DFT results

## tetragonal U4Ir4TlIn (space group P4/m), +1.5% equibiaxial strain in (001)
r²SCAN results
calculated bandgap energy: 0.00 eV

## tetragonal Ca3SiO5 (space group I4/mcm)
PBEsol results
elastic stiffness coefficient c33: 193.2 GPa
elastic stiffness coefficient c44: 77.35 GPa
ν_H: 0.245
aggregate compressional wave velocity V_P: 7.365 km/s
polycrystalline shear wave velocity: 4.280 km/s
Debye temperature Θ_D from the average sound velocity: 616.0 K

## rhombohedral GaBiS2 (space group R-3m)
r²SCAN results
ρ: 5.973 g cm⁻³
mean nearest-neighbour distance: 2.867 Å
unit-cell edge length a: 4.071 Å
unit cell dimension c: 19.92 Å
⟨d_NN⟩ (S site, 6-fold coordination): 2.878 Å

## cubic Xe (space group Fm-3m)
LDA results
bulk modulus B_0: 6 GPa
experiment: Xe (fcc, Fm-3m): bulk modulus = 3.6 GPa (low temperature)

## wurtzite HgTe (space group P63mc)
PBEsol results
elastic stiffness coefficient c44: 11.33 GPa
ν_H: 0.354
aggregate compressional wave velocity V_P: 2.774 km/s
polycrystalline shear wave velocity: 1.320 km/s
Debye temperature Θ_D from the average sound velocity: 135.5 K
experiment: HgTe (F-43m): Poisson's ratio = 0.35 (290 K, Hill average from single-crystal stiffnesses), longitudinal speed of sound = 2.76 km/s (298 K), Debye temperature = 141.5 K

## Mn3Si (space group Pm-3n)
MS-B86bl results
remark: doubtful
formation enthalpy: -0.13 eV/atom
experiment: Mn3Si (Fm-3m): formation enthalpy = -25.6 kcal/mol, or -0.278 eV/atom (298 K)

## tetragonal ScPd5As (space group P4/mmm)
r²SCAN+rVV10 results
formation enthalpy: -0.74 eV/atom

## Cr6CSe2 (space group C2/m)
PET-OMat-S (machine-learned potential) results
min. optical phonon freq. at Γ (imag. as negative): 88.69 1/cm

## tetragonal Mg2SnS4 (space group I-42m)
HSE06 results
bulk modulus B_0: 31 GPa

## α-PbO2-type MgH2, ε_[010] = +0.8%, uniaxial
TM results
m_e*: 0.56 mₑ

## tetragonal Rb2SCl4Br2 (space group I4/mmm)
HSE06 results
calculated bandgap energy: 2.57 eV

## Ca3MgZn2N2P2 (space group Pm)
r²SCAN results
formation enthalpy: -0.92 eV/atom

## orthorhombic Sc2CoAs (space group Amm2), +2.4% biaxial strain parallel to (010), zero out-of-plane strain
mBEEF results
calculated bandgap energy: 0.00 eV

## hexagonal Y8Pd (space group P-62m), -2.4% equibiaxial strain in (0001)
MACE-MPA-0 (machine-learned potential) results
total energy per atom referenced to zero strain: 8.983 meV atom⁻¹
avg. in-plane stress (+ = tension): -1.983 GPa

## CdF2 (space group Pnma), +2% biaxial strain in the (010) plane
BLYP results
m_e*: 0.34 mₑ
experiment: unstrained CdF2 (Fm-3m): electron mass = 0.4 m_e

## rhombohedral Mo2RuNiSi2 (space group R3m)
MACE-MPA-0 (machine-learned potential) results
volume per atom: 15.6 Å3/atom

## orthorhombic TaAu2 (space group Immm)
BLYP results
remark: doubtful: it includes the strain energy of another functional's geometry
formation enthalpy: 0.13 eV/atom

## rhombohedral ZnAl4Sb4S (space group R3m), with the lattice vectors of ZnAl4As4S
MVS results
directionally averaged hole effective mass (harmonic mean): 0.318 mₑ

## tetragonal ordered Sr0.5Ca0.5B2C2 (space group P4/mcc)
HSE06 results
calculated bandgap energy: 0.95 eV

## orthorhombic Rb2MgIBr3 (space group Immm), pressure: 4.5 GPa
HSE06 results
largest I–ligand distance in the first coordination shell: 2.699 Å
dilatation ΔV/V: -16.48 %

## trigonal CoPtPd2Si5 (space group P3m1), ε_[0001] = -3%, uniaxial
HSEsol+SOC results
volume per atom: 14.7 Å3/atom

## cubic LiCoC4O4 (space group P-43m), pressure: 8 GPa
DD-RSH-CAM results
calculated bandgap energy: 7.48 eV

## monoclinic NbCo3NiAg (space group Cm), Cm ordering, 33% unlike pairs
PBEsol results
magnetization M: 0.31 μB per atom

## β-MoGe2 (space group I4/mmm)
HSE06 results
electronic density of states near the Fermi level (within about 0.2 eV): 0.064 states/eV per atom

## triclinic ordered Mg1.5Zn0.5TiSiO6 (space group P1), with the lattice vectors of Mg3ZnGe2Si2O12
r²SCAN results
mean nearest-neighbour distance: 1.767 Å
⟨d_NN⟩ (Ti site, 4-fold coordination): 1.814 Å

## tetragonal ordered YSc0.5In0.5N2 (space group I-4m2)
PET-MAD-S 1.6 (machine-learned potential) results
volume per atom: 13.4 Å3/atom

## monoclinic C14H24CoN2O15As4 (space group C2/c)
r²SCAN+rVV10 results
remark: doubtful
unit-cell edge length a: 17.76 Å
length of lattice vector b: 17.85 Å
unit cell dimension c: 7.552 Å

## orthorhombic Mo2Co5Rh (space group Amm2), +1% equibiaxial strain in (010)
PBEsol results
magnetization M: 0.22 μB per atom

## tetragonal Cs3Au2I (space group P4/mmm)
LDA results
bulk modulus B_0: 21 GPa

## tetragonal Bi2GeTe4 (space group I-4m2)
PBEsol results
volume per atom: 32.2 Å3/atom
experiment: Bi2GeTe4 (R-3m): volume = 29.61 Å³/atom (diffraction)

## tetragonal Zr3GeO8 (space group I-42m), +2.4% shear, axes [001] and [110]
HSE06 results
calculated lowest direct bandgap: 5.981 eV
total energy per atom referenced to zero strain: 0.516 meV atom⁻¹
τ: 0.642 GPa

## inverse Heusler Fe2CoSi, +3% equibiaxial strain in (001)
LDA results
local orbital moment on the most magnetic species: 0.028 Bohr magnetons
total energy per atom referenced to zero strain: 15.72 meV atom⁻¹
avg. in-plane stress (+ = tension): 8.833 GPa